DFT results

Ta2NbMoSe8 [P-6m2], Sb substituting for Nb, 1 in 4 by r2SCAN+D3(BJ) => unit-cell parameter a 3.439 Å, cell parameter along the c axis 25.91 Å, average distance from the impurity site to the 6 nearest atoms 2.734 Å, relative change in mean atomic volume 1.513 %
hexagonal Co3Ni [P6_3/mmc], platinum dopant on a nickel site (Pt_Ni), 1/6 substitution by GGA-PBEsol => unit-cell parameter a 4.955 Å, cell parameter along the c axis 3.998 Å, average distance from the impurity site to the 12 nearest atoms 2.516 Å, relative change in mean atomic volume 2.307 %
hexagonal Ta3TeI7 [P6_3mc] by r2SCAN+D3(BJ) => unit-cell parameter a 7.624 Å, cell parameter along the c axis 14.05 Å, density ρ 7.317 g/cm^3, average nearest-neighbor distance ⟨dNN⟩ 2.806 Å, average layer spacing d_avg 7.027 Å
rhombohedral tantalum disulphide (TaS2) [R-3m] by r2SCAN+rVV10 => unit-cell parameter a 3.364 Å, cell parameter along the c axis 36.24 Å; vs measured: a = 3.32 Å (γ, C19 type, X-ray diffraction)
α-yttrium dicarbide by GGA-PBEsol => unit-cell parameter a 3.622 Å, cell parameter along the c axis 6.154 Å; vs measured: a = 3.66, c = 6.169 Å (tetragonal, CaC2 type)
trigonal BaBe2ZnB2O6F2 [P-3] by r2SCAN meta-GGA => unit-cell parameter a 4.599 Å, cell parameter along the c axis 7.684 Å; vs measured: a = 4.6, c = 7.704 Å (293 K, X-ray diffraction)
rhombohedral MnCr2SnO6 [R3], iron dopant on a chromium site (Fe_Cr) (site 2 of 2), 1/8 substitution by r2SCAN meta-GGA => unit-cell parameter a 5.174 Å, cell parameter along the c axis 13.85 Å, average distance from the impurity site to the 6 nearest atoms 2.043 Å, relative change in mean atomic volume 0.389 %
Cs2CdSnCl6 [Fm-3m], Br substituting for Cl, 1 in 18 by r2SCAN meta-GGA => unit-cell parameter a 10.86 Å, average distance from the impurity site to the 2 nearest atoms 2.831 Å, relative change in mean atomic volume 0.878 %
tetragonal Cs2WClBr5 [I4mm], potassium dopant on a cesium site (K_Cs), 1/8 substitution by r2SCAN meta-GGA => unit-cell parameter a 7.555 Å, cell parameter along the c axis 10.61 Å, average distance from the impurity site to the 12 nearest atoms 3.709 Å, relative change in mean atomic volume -1.376 %
MnFe6CoB4 [Cmm2] by r2SCAN meta-GGA => unit-cell parameter a 4.214 Å, lattice constant b 7.219 Å, cell parameter along the c axis 7.242 Å
trigonal Ta2Mo2Si2BC5 [P3m1], long dopant–dopant distance by r2SCAN meta-GGA => unit-cell parameter a 6.473 Å, cell parameter along the c axis 8.386 Å, d_min(B–B) 4.602 Å
tetragonal MgPd5Ga2 [I4/mmm] by r2SCAN meta-GGA => unit-cell parameter a 5.717 Å, cell parameter along the c axis 7.242 Å
orthorhombic HfV2MoO10 [Pmn2_1], tin dopant on a vanadium site (Sn_V) (site 2 of 2), 1/4 substitution by r2SCAN meta-GGA => unit-cell parameter a 5.494 Å, lattice constant b 12.01 Å, cell parameter along the c axis 7.087 Å, average distance from the impurity site to the 4 nearest atoms 1.933 Å, relative change in mean atomic volume -0.543 %
trigonal CsAlBiH [P3m1] by r2SCAN meta-GGA => unit-cell parameter a 4.575 Å, cell parameter along the c axis 6.718 Å, density ρ 5.043 g/cm^3, average nearest-neighbor distance ⟨dNN⟩ 2.243 Å, avg. NN distance (Al) 1.645 Å
cubic Ba2CdPoO6 [Fm-3m], fluorine dopant on an oxygen site (F_O), 1/24 substitution by r2SCAN meta-GGA => unit-cell parameter a 8.578 Å, average distance from the impurity site to the 2 nearest atoms 2.240 Å, relative change in mean atomic volume 1.361 %
tetragonal ZnIn6SiN8 [P-42m], aluminum dopant on a silicon site (Al_Si), 1/4 substitution by r2SCAN meta-GGA => unit-cell parameter a 4.833 Å, cell parameter along the c axis 9.732 Å, average distance from the impurity site to the 4 nearest atoms 1.908 Å, relative change in mean atomic volume 0.417 %